* Si2CGe in Pmn21, -2.25% biaxial strain in the (001) plane: GFN1-xTB (tight binding) volume per atom 16 Å3/atom
* Ni3Cr in I4/mmm: PW91 (remark: not the ground state) magnetic moment 0.3 μB per atom
* Hf2Zr3MoN6 in Cm, -0.75% biaxial strain in the (100) plane: DFT (PBE) density of states within about 0.4 eV of the Fermi energy 0.363 states/eV per atom, E_strain 2.059 meV/atom, mean biaxial stress (tension positive) -3.605 GPa
* Hf3NbS8 in P2/m: r2SCAN+D3(BJ) shortest Hf–X distance (X in the first shell) 2.519 Å, largest Hf–ligand distance in the first coordination shell 2.537 Å
* n = 3 Ruddlesden–Popper Sr4Ti3O10, +1.6% uniaxial strain along [100], other dimensions held: rigid-ion Morse (force field) E_strain 2.158 meV/atom, uniaxial stress (tension positive) 3.274 GPa
* LuScTa2O8 in P2, -0.75% biaxial strain in the (001) plane: DFT (PBE) volume per atom 12 Å3/atom
* LuF3 (lutetium trifluoride) in P-3m1: GW (G0W0 from PBE) (remark: doubtful) calculated band-gap energy 7.3 eV
* argutite (germanium oxide), at 9 GPa: DFT (PBEsol) a 4.360 Å, c lattice constant 2.869 Å, theoretical density 6.371 g/cc, average nearest-neighbor distance 1.871 Å, shortest O–X distance (X in the first shell) 1.871 Å, largest O–ligand distance in the first coordination shell 1.881 Å; vs measured: GeO2 (P42/mnm) at ambient pressure: a = 4.396 Å (298 K, X-ray powder diffraction); GeO2 (rutile structure, P42/mnm) at ambient pressure: density = 6.279 g/cm³ (298 K)